First-principles data

formula & space group & case & observed & method & remark & result \\
\hline
Mn2AlP3 & P-6m2 & at 9 GPa & - & PET-OMat-S (machine-learned potential) & - & volume 13.0 Å³/atom \\
Fe2CoSi & P4/mmm & - & - & revTPSS & - & N(E) within ~0.2 eV of EF 0.741 states/eV per atom; ⟨vF⟩ 2.244 10⁵ m/s; spin polarization around the Fermi energy -60.76 %; largest single-site spin moment (m_max) 2.259 μ_B \\
TaNbP2 & Imm2, No. 44 & (010)-plane biaxial strain: +1% & - & LDA & without LO-TO splitting & maximum zone-center phonon frequency (no LO-TO splitting) 399 cm^-1 \\
HfPtS4 & - & sheet, +1.5% biaxial strain in its plane & - & rSCAN & - & strain energy per atom 4.126 meV atom⁻¹; avg. in-plane σ2D (tension > 0) 1.317 N/m \\
Mg2ZnO3 & P-6m2, No. 187 & (0001)-plane biaxial strain: +0.5% & - & r²SCAN & - & electron band mass 0.33 mₑ \\
InAlBN3 & P3m1, No. 156 & - & - & PBEsol & doubtful & direction-averaged hole mass mh (harmonic mean) 0.540 mₑ \\
MgCdSn2O6 & R3, No. 146 & - & - & PBEsol & - & computed energy gap 1.59 eV \\
fcc gold & - & - & shear modulus 27 GPa (fcc), Young's modulus 78 GPa (fcc), C11 189 GPa (fcc), C12 157 GPa (fcc) & PBE & - & N(E) within ~0.2 eV of EF 0.292 states/eV per atom; ⟨vF⟩ 13.30 10⁵ m/s; GH 19.89 GPa; Young's modulus (Voigt–Reuss–Hill average) 56.97 GPa; second-order elastic constant C11 155.4 GPa; second-order elastic constant C12 132.4 GPa \\
PbSnSe2 & R-3m, No. 166 & - & - & PBE & - & volume 28.9 Å³/atom \\
Sr2CrMoO8 & I-4m2, No. 119 & - & - & r²SCAN & doubtful & electron band mass 2.19 mₑ \\
SmOs3Pb2 & P6/mmm, No. 191 & under 3 GPa & - & PBEsol & - & volume 20.0 Å³/atom \\
ScOH & Fddd, No. 70 & lattice fixed to that of InOH & - & MACE-MPA-0 (machine-learned potential) & - & B0 60 GPa \\
TaNbC2 & R-3m, No. 166 & (0001)-plane biaxial strain: +0.75% & - & PBE & - & N(E) within ~0.2 eV of EF 0.330 states/eV per atom; ⟨vF⟩ 7.534 10⁵ m/s \\
ScAlO3 (scandium orthoaluminate) & P6_3/mmc, No. 194 & - & ScAlO3 (orthorhombic perovskite, Pnma): bulk modulus 218 GPa (298 K) & MACE-MPA-0+D3(BJ) (machine-learned potential) & - & B0 199 GPa \\
Cs2IBr & Fm-3m, No. 225 & (001)-plane biaxial strain: +1.6% & - & PBE & - & volume 48.9 Å³/atom \\
HfWSiGe & Pmmm, No. 47 & - & - & PBEsol & doubtful: it includes the strain energy of another functional's geometry & formation energy from the elements -0.13 eV/atom \\
simple cubic Bi & Pm-3m & - & - & PBE & - & N(E) within ~0.2 eV of EF 0.564 states/eV per atom; ⟨vF⟩ 16.48 10⁵ m/s \\
GeSi5 & P3m1 & - & - & GFN1-xTB (tight binding) & without LO-TO splitting & maximum zone-center phonon frequency (no LO-TO splitting) 442 cm^-1 \\
Au3Cu & Pm-3m & -1% uniaxial strain along [001] & - & WC & - & ⟨vF⟩ 8.263 10⁵ m/s \\
Pb2HfTaO6 & P4/mmm & -1% biaxial strain in the (001) plane & - & PBEsol & - & strain along the (001) plane normal 0.608 % \\
anatase-type tin(IV) oxide & I4_1/amd, No. 141 & (100)-plane biaxial strain: -4.5% & unstrained SnO2 (rutile, P42/mnm): highest zone-centre phonon 779.2 cm⁻¹ (powder, Raman) & PBEsol & without LO-TO splitting & maximum zone-center phonon frequency (no LO-TO splitting) 875 cm^-1 \\
Mo2SSe3 & P3m1, No. 156 & - & - & PET-OMAD-S+D3(BJ) (machine-learned potential) & - & volume 18.0 Å³/atom \\
AuIn & R-3m, No. 166 & - & - & r²SCAN+rVV10 & doubtful: it relaxed to a cell whose proportions differ from the given one's by over 8% & volume 22.2 Å³/atom \\
AuFe & R-3m, No. 166 & lattice fixed to that of NiFe & AuFe (P4/mmm): ordered moment 2.5 μB (film, for Fe) & PBEsol & - & N(E) within ~0.2 eV of EF 0.835 states/eV per atom; ⟨vF⟩ 4.029 10⁵ m/s; spin polarization around the Fermi energy -34.15 %; largest single-site spin moment (m_max) 2.077 μ_B \\